Crystal, Symmetry, Theory, Calculated energy band gap [eV], expt.
CsRbAu2I6, I-4m2, HSEsol, 1.01, -
Rb2AuBi, P63/mmc, HSE, 0.00, -
Ge3TeSe2, #160, HSE, 0.15, -
CuLiGe, #69, r²SCAN, 0.00, -
VMnTe2, #164, r²SCAN, 0.82, -
Ti4K2F13, #107, r2SCAN+U, 0.43, -
HfAg3LiS4, #215, HSE, 2.44, -
NbZn3Ga3, R-3m, r²SCAN, 0.00, -
PtNiHf2, #26, r²SCAN, 0.00, -
Pt3Cs2S4, #69, HSE, 2.65, -
MgGe5As2, P-4m2, HSE, 0.00, -
SrSiF6, #36, HSE, 10.17, -
MoVCsCl6, #156, r2SCAN+U+rVV10, 2.63, -
scheelite-type MoSrO4, #88, HSE, 5.25, -
U4Si3, #12, r²SCAN, 0.00, -
CuLuSe2, #156, HSE, 2.04, -
Cs3Co2O5, C2/m, r2SCAN+U, 1.63, -
ZrFeCsF7, #63, r2SCAN+U, 3.52, -
Lu3SnN, Pm-3m, r²SCAN, 0.00, -
Cs3TaS4, I-43m, r²SCAN, 3.10, -
Na2SnO3, C2/m, GGA-PBE, 2.52, "Na2SnO3 (C2/c): band gap = 4.2 eV (powder, diffuse reflectance at room temperature)"
NbCrO4, #65, r2SCAN+U+rVV10, 0.92, "NbCrO4 (alloy, P42/mnm): band gap = 2.39 eV (UV-vis diffuse reflectance)"
CdCuSi3As5, #1, HSE, 1.30, -
FeSeS, P213, HSE, 1.84, -
NaMn2CrO6, P63/mcm, r2SCAN+rVV10, 1.72, -
PtHgRb2Cl6, #139, r²SCAN, 1.53, -
Tl2HgSiSe4, I-42m, HSE, 1.32, -
FeMnSiO4, #36, HSE, 2.07, -
Hf2PtO6, #136, HSE, 2.80, -
PbSeBr6, #148, r2SCAN+rVV10, 1.34, -
CsYSiS4, P212121, DD-RSH-CAM with spin-orbit coupling, 4.86, CsYSiS4 (orthorhombic): band gap = 3.8 eV
PbRb2Br2Cl4, #139, r2SCAN+rVV10, 0.93, -